Simulation summary

HSE06 hybrid DFT run on BiNiNpO6 [P-31c] finished: calculated bandgap = 1.79 eV
r2SCAN+U run on CsPuIrO6 [C2/m] finished: calculated bandgap = 0.00 eV
HSE06 hybrid DFT run on RbAuSe [Cmcm] finished: calculated bandgap = 2.66 eV
HSE06 hybrid DFT run on C20H40N4P2 [P-1] finished: calculated bandgap = 3.78 eV
r2SCAN meta-GGA run on ScPd2Ag [P4/mmm] finished: calculated bandgap = 0.00 eV
HSE06 hybrid DFT run on SrNbO2N [I4/mcm] finished: calculated bandgap = 1.43 eV; vs observed: band gap = 1.8 eV (perovskite, powder, UV-vis diffuse reflectance spectroscopy)
HSE06 hybrid DFT run on Na4TcN3 [Cc] finished: calculated bandgap = 2.91 eV
HSE06 hybrid DFT run on KCu2TiCl8 [P-1] finished: calculated bandgap = 0.81 eV